Computed values

When Re2NiOs (Cmcm, No. 63) is calculated with r²SCAN, the volume is 13.4 Å³/atom. When Rb2NaCrF5 (I4/mmm, No. 139) is calculated with r²SCAN+U+rVV10, the volume is 16.2 Å³/atom. As measured, CuI (F-43m) has a volume of 27.74 Å³/atom (diffraction). When γ-CuI (F-43m, No. 216) is calculated with r²SCAN+D3, the volume is 26.7 Å³/atom. We ran r²SCAN+rVV10 on RbMn4AsSe3 (I4mm, No. 107) and found that its volume is 23.8 Å³/atom. When Ti5Se4S2Cl8 (P-1, No. 2) is calculated with r²SCAN+rVV10, the volume is 26.1 Å³/atom. As measured, CsClO3 (R3m) has a volume of 19.67 Å³/atom (298 K, diffraction). We ran GGA-PBE on CsClO3 (P213, No. 198) and found that its volume is 25.0 Å³/atom. We ran GGA-PBE on PdPt3 (I4/mmm) and found that its volume is 15.5 Å³/atom. When TiVMn3 (P4/nmm, No. 129) is calculated with r²SCAN, the volume is 14.1 Å³/atom. When Ac2MnPdO6 (Fm-3m, No. 225) is calculated with HSE, the volume is 12.7 Å³/atom. When MgRu4Sn3 (R3, No. 146) is calculated with r²SCAN, the volume is 16.7 Å³/atom. We ran r²SCAN on ordered U2Zr0.5Ti0.5 (Pmmm, No. 47) and found that its volume is 19.5 Å³/atom. We ran GGA-PBE on MgCrO2 (P2/c, No. 13) and found that its volume is 10.4 Å³/atom. When Fe4Co11Cu (P-43m, No. 215) is calculated with r²SCAN, the volume is 11.2 Å³/atom. We ran r²SCAN on Ta2Fe3Al (P63/mmc) and found that its volume is 13.7 Å³/atom. We ran r²SCAN on Re2BeB2 (Cmmm, No. 65) and found that its volume is 9.6 Å³/atom. We ran r²SCAN+rVV10 on Cs4Ra2SnAs4 (Cc) and found that its volume is 40.1 Å³/atom.